Calculated properties

## PtIn2SnO6 (R3)
hybrid DFT (HSE06) results
theoretical band gap: 0.00 eV

## Y4Pt3Ga (Pmm2), +2% (001) biaxial strain, out-of-plane dimension fixed
r2SCAN+SOC results
density of states within about 0.2 eV of the Fermi level: 0.639 states/eV per atom

## C10H6Cl2AuI4N2 (P-1)
r2SCAN+D3(BJ) results
density: 3.463 g/cm³
mean distance to the nearest neighbour: 1.465 Å
lattice constant a: 6.717 Å
lattice constant b: 8.589 Å
lattice constant c: 8.860 Å
mean distance from the Au site to its 2 nearest neighbours: 2.103 Å

## Hf3Rh2PtAl3 (P-62m)
SCAN results
density of states within about 0.2 eV of the Fermi level: 0.458 states/eV per atom

## LiYNiSn (F-43m)
PET-OMat-S (machine-learned potential) results
longitudinal speed of sound in a polycrystal: 4.881 km/s
transverse speed of sound in a polycrystal: 2.896 km/s
elastic Debye temperature: 367.2 K

## Cu2ZnZrSe3Te (Cm)
hybrid DFT (HSE06) results
theoretical band gap: 1.07 eV

## HgZn4SeTe4 (Cm)
MACE-MPA-0 (machine-learned potential) results
bulk modulus: 44 GPa

## Ca2NiO4 (I4/mmm), alternating spin-up and spin-down (101) planes
DFT (r2SCAN) results
net magnetic moment: 0.00 μB per atom

## TaW3S4Se4 (Imm2)
r2SCAN+D3(BJ) results
longest distance from S to its first shell of neighbours: 2.427 Å

## BePb4SSe4 (I4/m)
hybrid DFT (HSE06) results
theoretical smallest direct gap: 1.541 eV

## TiCu2Al (P63/mmc), (0001) plane strained biaxially by +0.75%
DFT (r2SCAN) results
volume: 14.0 Å³ per atom
experiment: unstrained TiCu2Al (Fm-3m): volume 13.66 Å³/atom (diffraction)

## C4H4BI3N2 (P-1)
r2SCAN+D3(BJ) results
density: 3.251 g/cm³
mean distance to the nearest neighbour: 1.403 Å
lattice constant a: 6.831 Å
lattice constant b: 9.001 Å
lattice constant c: 9.098 Å
mean distance from the B site to its first shell of neighbours: 1.586 Å

## Nb5Cu (P4/mmm)
hybrid DFT (HSE06) results
density of states within about 0.2 eV of the Fermi level: 0.834 states/eV per atom

## C30H18 (P21/c), 6 GPa
DFT (LDA) results
remark: doubtful
hole mass (harmonic mean over directions): 0.758 m_e

## Mn2NiPd (P4/nmm)
PET-OMat-S (machine-learned potential) results
remark: not the ground state
elastic constant C44: 88.75 GPa
Poisson's ratio (Hill average): 0.355
longitudinal speed of sound in a polycrystal: 5.581 km/s
transverse speed of sound in a polycrystal: 2.645 km/s
elastic Debye temperature: 375.1 K

## U2Mo (I4/mmm)
MACE-MPA-0 (machine-learned potential) results
volume: 19.1 Å³ per atom

## IrNi (I41/amd)
SevenNet-0 (machine-learned potential) results
bulk modulus: 280 GPa

## C14 TaCo2, uniaxial strain ∥ [11-20]: +1.5%
SevenNet-l3i5 (machine-learned potential) results
volume: 12.7 Å³ per atom
experiment: unstrained TaCo2 (Fd-3m): volume 12.59 Å³/atom (diffraction)

## HfSnPt3Se10 (P3m1)
hybrid DFT (HSE06) results
remark: doubtful: so small a gap may close between the k-points
theoretical band gap: 0.02 eV

## Sc2MnZrO6 (R3)
DFT (PBEsol) results
largest spin moment on one atom: 4.290 μB

## D024 TiPt3 (P63/mmc), (0001) plane strained biaxially by +2%
revTPSS results
remark: doubtful: the average over energy may be far from the value at the Fermi level itself, and can even change the other way
density of states within about 0.4 eV of the Fermi level: 0.572 states/eV per atom

## LaIrFeB2 (I-4m2)
MACE-MPA-0 (machine-learned potential) results
bulk modulus: 108 GPa

## divanadium pentoxide (V2O5) (P-1)
DFT (LDA) results
mean electron effective mass: 2.71 electron masses

## Sc2N3 (P-3m1)
DFT (r2SCAN) results
volume: 11.7 Å³ per atom